DFT results

Hf₃ZrIr₄Ni₄ [No. 8]
functional: r2SCAN meta-GGA
V/N: 15.7 A^3/atom

Ba₂SnBiO₆ [No. 225]
functional: OFR2
V/N: 15.3 A^3/atom

LiGaS₂ [No. 8]
functional: vdW-DF3-opt1
V/N: 17.7 A^3/atom
experimental value: LiGaS2 (Pna21): volume = 19.90 Å³/atom (diffraction)

RbCO2 [Pbam]
functional: r2SCAN+D3(BJ)
V/N: 15.7 A^3/atom
experimental value: volume = 16.09 Å³/atom (diffraction)

Ni₃Sn₂Sb₂ [No. 8]
functional: MACE-MPA-0 (machine-learned potential)
V/N: 18.6 A^3/atom

Eu₂ZnIn₃ [No. 8]
functional: PET-OMat-S (machine-learned potential)
V/N: 27.2 A^3/atom

Ti4PdAu [P4/mmm]
functional: HSE06 hybrid DFT
V/N: 16.4 A^3/atom

In2Al2P3As [Cm]
functional: PET-MAD-S 1.6 (machine-learned potential)
V/N: 23.6 A^3/atom

ordered Cd₀.₅Hg₀.₅S [No. 115]
functional: DFT (PBEsol)
V/N: 25.0 A^3/atom

Mg₂PbS₃ [No. 164]
functional: PET-OMat-S (machine-learned potential)
V/N: 20.8 A^3/atom

Nb₃Co [No. 223]
functional: DFT (PBEsol)
V/N: 15.8 A^3/atom

La₄SbSe₃ [No. 47]
functional: PET-MAD-S 1.6 (machine-learned potential)
V/N: 30.0 A^3/atom

ZrNbRuC [No. 187]
functional: r2SCAN meta-GGA
V/N: 14.6 A^3/atom

Ni₂InTe [No. 57]
functional: PET-OMat-S (machine-learned potential)
V/N: 17.9 A^3/atom

Y2Zr2O7 [C2/m]
functional: r2SCAN meta-GGA
V/N: 16.3 A^3/atom

ordered CdS₀.₂Se₀.₈ [No. 119]
functional: Stillinger-Weber (force field)
V/N: 27.1 A^3/atom

Cs₂PtF₄Cl₂ [No. 139]
functional: DFT (PBEsol)
V/N: 22.5 A^3/atom

Ga₂Al₃P₄As [No. 44]
functional: PET-OMat-S+D3(BJ) (machine-learned potential)
V/N: 20.7 A^3/atom

HfGaAl₂ [No. 69]
functional: SevenNet-0 (machine-learned potential)
V/N: 17.5 A^3/atom

Zr₃TiPt₄Pd₈ [No. 139]
functional: r2SCAN meta-GGA
V/N: 15.8 A^3/atom

Rh₂CuAl₃ [No. 123]
functional: r2SCAN meta-GGA
V/N: 13.1 A^3/atom

SrSnO₃ [No. 167]
functional: DFT (PBEsol)
V/N: 13.3 A^3/atom
experimental value: SrSnO3 (Pnma): volume = 13.13 Å³/atom (diffraction)

Ba₂ZrSnO₆ [No. 225]
functional: CHGNet 0.3.0 (machine-learned potential)
V/N: 15.0 A^3/atom

TiTaSn [No. 139]
functional: rVV10
V/N: 20.0 A^3/atom